In experiments on unstrained WC (P-6m2), the volume is 10.38 Å³/atom (300 K, diffraction). At the GGA-PBEsol level, hexagonal WC (space group P-6m2) (-1.2% uniaxial strain along [0001]) shows an average volume per atom of 10 A^3/atom.
At the WC level, IrRhNiAl₃ (space group P4mm) shows an electronic density of states near the Fermi level (within about 0.2 eV) of 0.422 states/eV per atom.
Measurements on BaO (rock salt, Fm-3m) at ambient pressure find a bulk modulus of 75.4 GPa (298 K, adiabatic, Hill average of single-crystal constants, ultrasonic pulse). At the GGA-PBEsol level, B1 BaO (at 1.5 GPa) shows a bulk modulus B0 of 85 GPa.
According to RPBE+D3, CaZn2P2 (space group P-3m1) has a mh* (harmonic average over directions) of 0.232 m₀.
In the lab, CaF2 (Fm-3m) at ambient pressure shows a volume of 13.59 Å³/atom (diffraction). At the PET-MAD-S 1.6 (machine-learned potential) level, fluorite CaF₂ (at 20 GPa) shows an average volume per atom of 11 A^3/atom.
At the GGA-PBEsol level, ZrTa₂C₃ (space group P3̄m1) shows a basal-plane resistivity due to electron-phonon scattering at 300 K of 17.61 uOhm cm, a ρc (phonon-limited, 300 K) of 16.26 uOhm cm, an EPC constant λ of 0.582 and an electron MFP at 300 K of 6.063 nm.
At the GGA-PBE level, LuNi₂B₂C (space group I4/mmm) shows a ΔHf of -0.5 eV/atom.
At the GGA-PBEsol level, TaWMoC₂ (space group R3m) shows an electronic density of states near the Fermi level (within about 0.2 eV) of 0.510 states/eV per atom, a Drude plasma energy ħω_p averaged over directions of 4.223 eV, an unscreened plasma energy in the basal plane of 4.377 eV, an intraband plasma frequency ωp (E ∥ c) of 3.898 eV, an orientationally averaged ρλ figure of merit of 11.78 10⁻¹⁶ Ω m² and a resistivity–mean free path product in the basal plane of 11.00 10⁻¹⁶ Ω m².
At the PET-OMAD-S (machine-learned potential) level, HfRu3 (space group Pm-3m) shows an average volume per atom of 15 A^3/atom.
When LiF (Fm-3m) is measured, the bulk modulus is 67.1 GPa. According to DFT-LDA, LiF (space group Fm-3m) has a bulk modulus B0 of 87 GPa.
At the revPBE level, ScAuC (space group P6₃mc) shows a ΔHf of 0.1 eV/atom.
According to GGA-PBEsol, CsCdH3 (space group Pm-3m) has an average volume per atom of 15 A^3/atom.